{"formula": "LiAu2", "sg": "P-3m1", "xc": "PET-OMat-S (machine-learned potential)", "elastic stiffness c44 [GPa]": 14.07, "Poisson's ratio (Voigt–Reuss–Hill average)": 0.409, "longitudinal sound velocity v_l (polycrystalline) [km/s]": 2.884, "polycrystalline transverse sound velocity [km/s]": 1.134, "θ_D from elastic constants [K]": 150.3}
{"formula": "VNi5Co4", "sg": "P4/mmm", "xc": "revPBE", "density of electronic states g(E) within roughly 0.2 eV on either side of the Fermi level [states/eV per atom]": 1.328, "DOS spin polarization near E_F [%]": -71.18, "largest single-site spin moment (m_max) [Bohr magnetons]": 1.747}
{"formula": "Mg2SSe", "sg": "R3m", "xc": "PET-OMAD-S (machine-learned potential)", "K_0 [GPa]": 50}
{"formula": "W", "xc": "DFT-PBE", "density of electronic states g(E) within roughly 0.2 eV on either side of the Fermi level [states/eV per atom]": 0.448, "average Fermi velocity [10⁵ m/s]": 8.004}
{"formula": "InGaO3", "sg": "R32", "xc": "DFT-PBE", "remark": "doubtful: it includes the strain energy of another functional's geometry", "formation enthalpy [eV atom⁻¹]": -1.63}
{"formula": "PbSrRu2O6", "sg": "Fm-3m", "xc": "BLYP", "remark": "doubtful: it includes the strain energy of another functional's geometry", "formation enthalpy [eV atom⁻¹]": -1.44}
{"formula": "BCT-ZnO", "case": "+3% biaxial (001) strain at constant perpendicular cell length", "xc": "DFT-PBEsol", "remark": "doubtful", "minimum optical phonon frequency ω_min at the Γ point (imaginary modes negative) [cm⁻¹]": 71.10, "ε_∞ (isotropic average)": 5.763, "mean long-wavelength refractive index": 2.401, "experimental value": "unstrained ZnO (wurtzite, P63mc): electronic permittivity 3.73 (300 K, square of refractive index), refractive index 2 (300 K)"}
{"formula": "LiFePO4", "sg": "Fdd2", "xc": "PET-OMat-S (machine-learned potential)", "average volume per atom [Å3/atom]": 10.8, "experimental value": "LiFePO4 (Pnma): volume 10.40 Å³/atom (293 K, diffraction)"}